Simulation summary

crystal	space group	case	method	remark	result	observed
Ga$_2$ZnMgTi$_2$	P-6m2	SL with (m, n) = (1, 1)	r²SCAN	-	elastic Debye temperature 472.4 K	-
CuZr$_2$AsP	P3m1	SL with (m, n) = (4, 4)	SCAN+rVV10	doubtful: it includes the strain energy of another functional's geometry	formation energy -1.03 eV per atom	-
Bi$_2$Fe$_2$Sr$_2$N	C2/m	-	PET-OMat-S (machine-learned potential)	not the ground state	bulk modulus 46 GPa	-
Zn$_2$NiCuGe	P2/c	SL with (m, n) = (2, 2)	r²SCAN	-	mean distance from Ni to its 11 nearest neighbours 2.534 Å; mean distance from Cu to its 11 nearest neighbours 2.571 Å	-
Zr2Sn2S4Se3Te	P3m1	2 + 2 superlattice	rev-vdW-DF2	-	volume 24.9 Å³ per atom	-
CdMgBeSSe$_2$	Pmn2$_1$	SL with (m, n) = (2, 2)	r²SCAN	-	calculated band gap 2.40 eV	-
In$_2$Co	P4/mmm	-	PBEsol+DMFT	-	largest lasting moment of a d shell in the paramagnet 0.221 μB; largest instantaneous moment of a d shell 1.403 μB; mass enhancement of the quasiparticles 1.408	-
LuYH$_2$ClI$_3$	P3m1	SL with (m, n) = (2, 2)	rVV10	-	formation energy -1.53 eV per atom	-
ordered Mg$_{0.75}$Zn$_{0.25}$Se	P-43m	-	vdW-DF2	-	mean electron effective mass 0.16 electron masses	-
ScRbSeS	Pc	SL with (m, n) = (2, 2)	r²SCAN	-	volume 26.0 Å³ per atom	-
Ga$_3$LiCa	I-4m2	-	AM05	-	density of states within about 0.4 eV of the Fermi level 0.356 states/eV per atom	-
stannous telluride	P6$_3$/mmc	-	PET-MAD-S 1.6 (machine-learned potential)	-	volume 33.1 Å³ per atom	SnTe (Fm-3m): volume = 31.11 Å³/atom (diffraction)